First-principles data

[r2SCAN] NbWTa₂S₃Te₃Se₂ in P3m1, no. 156, 1:1 superlattice (remark: doubtful: it includes the strain energy of another functional's geometry): ΔE_f = -0.71 eV per atom
[r2SCAN] ZrTiN₂ in P6̄m2, no. 187, 1:1 superlattice: cell volume per atom = 10.8 Å3/atom
[PBE+D3] GaS, atomically thin sheet, bilayer, one layer rotated by 180°, S directly above S: conduction band minimum below the vacuum level = 3.59 eV
[PET-OMAD-S (machine-learned potential)] TiNbCuRuAl₄ in Pmm2, no. 25, 1:1 superlattice: ΔE_f = -0.31 eV per atom
[PBEsol] Mo4NiPtAg2 in Pmm2, 2 + 2 superlattice: DOS near E_F (about ±0.4 eV) = 0.748 states/eV per atom
[PBE] HfZrV₂Re₂ in Imm2, no. 44, 1:1 superlattice (remark: doubtful: it includes the strain energy of another functional's geometry): ΔE_f = -0.38 eV per atom
[PBEsol] Cu2ZnSnSe2S2 in C2, 1 + 1 superlattice: computed bandgap = 0.00 eV
[r2SCAN] α-Cr: DOS near E_F (about ±0.4 eV) = 0.614 states/eV per atom
[rSCAN] LiCuSb in P6₃mc, no. 186: cell volume per atom = 18.1 Å3/atom
[PBE+D3(BJ)] HfTe₂, atomically thin sheet: ΔE_f = -0.68 eV per atom
[LDA] InGaTe₂, atomically thin sheet: ΔE_f = -0.24 eV per atom
[PBEsol] Y2Nb2N4SeS in P3m1, 2 + 2 superlattice: cell volume per atom = 14.9 Å3/atom
[PBE] Ga₂NP in P3m1, no. 156: unit cell dimension a = 3.554 Å, length of lattice vector c = 5.902 Å, mass density = 4.744 g/cm3, average distance from each atom to its closest neighbor = 2.089 Å, nearest-neighbor distance averaged over Ga atoms = 2.052 Å
[EAM (force field)] WCo2Al in P4/mmm: second-order elastic constant C11 = 241.9 GPa, second-order elastic constant C12 = 48.54 GPa, second-order elastic constant C13 = 138.1 GPa, second-order elastic constant C33 = 249.4 GPa, second-order elastic constant C44 = 76.24 GPa, maximum phonon frequency at Γ (simulation cell) = 317.1 cm^-1
[LDA] HfCl₄ in P2/c, no. 13 (remark: doubtful: it includes the strain energy of another functional's geometry): ΔE_f = -2.03 eV per atom; vs expt.: formation enthalpy -237 kcal/mol (298 K)
[MACE-MPA-0 (machine-learned potential)] HfZrW₂N₄ in P6̄m2, no. 187, 1:1 superlattice: Hill shear modulus = 99.13 GPa, Hill-averaged Young's modulus = 259.1 GPa, second-order elastic constant C11 = 367.1 GPa, second-order elastic constant C12 = 143.3 GPa, second-order elastic constant C13 = 145.6 GPa, second-order elastic constant C33 = 414.1 GPa
[PBE+D3(BJ)] SnS₂, atomically thin sheet: ionization energy = 6.76 eV
[PBE] HfNbCN in R3m, no. 160: cell volume per atom = 11.6 Å3/atom
[TPSS] 4H-Ag: DOS near E_F (about ±0.4 eV) = 0.267 states/eV per atom
[MACE-MPA-0 (machine-learned potential)] TaNbN₂ in Imm2, no. 44, 3:3 superlattice: ΔE_f = -0.99 eV per atom
[HSE06+D3(BJ)] InGaS₂, atomically thin sheet: computed smallest direct gap = 2.956 eV
[MACE-MPA-0 (machine-learned potential)] 2H-CuInO₂ in P6₃/mmc, no. 194: cell volume per atom = 14.4 Å3/atom; vs expt.: CuInO2 (R-3m): volume 13.60 Å³/atom (diffraction)
[HSE03] InS, sheet, two layers, turned 180°, S over a hollow: computed bandgap = 2.03 eV
[PET-OMat-S+D3(BJ) (machine-learned potential)] Ga₂AsP in P4̄m2, no. 115, 3:3 superlattice: Hill shear modulus = 43.72 GPa, Hill-averaged Young's modulus = 109.4 GPa, ν (Hill average) = 0.252, empirically predicted hardness H_V = 6.602 GPa, polycrystalline longitudinal elastic wave velocity v_l = 5.274 km/s, transverse elastic wave velocity in the polycrystal = 3.039 km/s